When KAsO$_3$ (space group Pbcn) is calculated with DFT-r2SCAN, the volume is 16.0 Å³/atom. Experimentally, it has a volume of 15.79 Å³/atom (100 K, diffraction).
We ran DFT-PBE on CsBaLuI6 (space group P312) and found that its volume is 57.6 Å³/atom.
We ran DFT-r2SCAN on NaHTe (space group P2$_1$/m) and found that its volume is 24.1 Å³/atom.
When Y2O3 (space group Pmma) is calculated with DFT-r2SCAN, the volume is 15.0 Å³/atom. As measured, Y2O3 (Ia-3) has a volume of 14.87 Å³/atom (diffraction).
We ran r2SCAN+D4 on Hg5O4I2 (space group P-1) and found that its volume is 25.1 Å³/atom.
We ran DFT-r2SCAN on LaZnSb (space group P4/nmm) and found that its volume is 26.2 Å³/atom.
We ran DFT-HSE06 on CaZnO$_2$ (space group I4$_1$/amd) and found that its volume is 11.8 Å³/atom.
We ran DFT-r2SCAN on K2C2O5 (space group P21) and found that its volume is 14.4 Å³/atom.
We ran r2SCAN+U on Hg$_2$MnF$_6$ (space group P-31m) and found that its volume is 14.7 Å³/atom.
When LiSrAs (space group P4/nmm) is calculated with DFT-PBE, the volume is 23.6 Å³/atom. Experiment gives LiSrAs (Pnma) a volume of 23.13 Å³/atom (295 K, diffraction).
We ran DFT-PBE on Sc3Ti2GeSi2 (space group Cmcm) and found that its volume is 18.1 Å³/atom.
We ran r2SCAN+U on Ca$_2$HfMoO$_6$ (space group P2$_1$/c) and found that its volume is 12.4 Å³/atom.
When Fr$_2$PdBr$_4$ (space group Cmce) is calculated with r2SCAN+rVV10, the volume is 37.1 Å³/atom.
We ran DFT-r2SCAN on Cs$_3$FeO$_3$ (space group P-62m) and found that its volume is 25.4 Å³/atom.
When CoTiVS$_4$ (space group Cm) is calculated with DFT-r2SCAN, the volume is 16.5 Å³/atom.
We ran DFT-r2SCAN on Au$_3$Ga (space group Pmmn) and found that its volume is 17.3 Å³/atom.
When CrMnAs (space group P4/nmm) is calculated with DFT-r2SCAN, the volume is 17.7 Å³/atom.
When K$_2$UTcO$_6$ (space group P4/mbm) is calculated with DFT-r2SCAN, the volume is 13.5 Å³/atom.
We ran DFT-r2SCAN on CsMoP$_2$Se$_7$ (space group C2) and found that its volume is 31.1 Å³/atom.
When LaZnNTe (space group P6$_3$mc) is calculated with DFT-r2SCAN, the volume is 23.1 Å³/atom.
When antiperovskite Sr$_3$SnO (space group Pm-3m) is calculated with DFT-PBE, the volume is 27.7 Å³/atom.
We ran DFT-HSE06 on TmWO$_4$Cl (space group P-1) and found that its volume is 17.0 Å³/atom.
We ran HSEsol on Sr$_2$SiSe$_4$ (space group Ama2) and found that its volume is 27.8 Å³/atom.
We ran DFT-r2SCAN on Ca$_2$HgTeO$_6$ (space group P-1) and found that its volume is 13.6 Å³/atom.
We ran DFT-PBE on CuBe$_2$AlS$_4$ (space group Pc) and found that its volume is 16.5 Å³/atom.
We ran r2SCAN+U+rVV10 on MnSbF$_8$ (space group Cmmm) and found that its volume is 12.2 Å³/atom.
When Cr3TiS6 (space group Cmc21) is calculated with DFT-r2SCAN, the volume is 17.8 Å³/atom.
When NASICON-type FeTi$_4$(PO$_4$)$_6$ is calculated with r2SCAN+U, the volume is 12.6 Å³/atom.
We ran r2SCAN+U on Mn$_2$WMoO$_6$ (space group P1) and found that its volume is 11.6 Å³/atom.
We ran DFT-r2SCAN on LiVSiO$_5$ (space group P2$_1$/m) and found that its volume is 11.2 Å³/atom.
When Ag$_2$SnAs$_2$O$_6$ (space group P-3m1) is calculated with DFT-r2SCAN, the volume is 13.9 Å³/atom.
When PbSb2O6-type CaSb$_2$O$_6$ (space group P-31m) is calculated with r2SCAN+rVV10, the volume is 13.2 Å³/atom. In the lab, CaSb2O6 (P-31m) shows a volume of 13.27 Å³/atom (294 K, diffraction).